First-principles data

When GaTe0.5Se0.5 (alloy, monoclinic, C2/m) is measured, the band gap is 1.8 eV (nanostructure, photoluminescence). Calculations on a neutral tellurium antisite on the selenium site (TeSe) in Ga$_2$TeSe (P-6m2, No. 187) (32-atom cell) with DFT-HSE06 yield a computed maximum gap around the Fermi energy of 0.934 eV and a computed energy separation between the highest filled and lowest empty states of 0.934 eV.
With PBE+D3(BJ), we obtain for In$_3$Ga$_3$Se$_2$Te$_4$ (Cm, No. 8) a computed maximum gap around the Fermi energy of 0.485 eV and a computed energy separation between the highest filled and lowest empty states of 0.485 eV.
With PBE+D4, we obtain for a neutral bismuth vacancy defect (VBi) in LuBi$_2$O$_4$Cl (P4/mmm, No. 123) (32-atom cell) a computed maximum gap around the Fermi energy of 1.905 eV and a computed energy separation between the highest filled and lowest empty states of 0.000 eV.
In the lab, ZrO2 (P21/c) shows a band gap of 5.3 eV. Calculations on monoclinic zirconia (P2$_1$/c, No. 14) with RPBE yield a computed maximum gap around the Fermi energy of 3.711 eV and a computed energy separation between the highest filled and lowest empty states of 3.711 eV.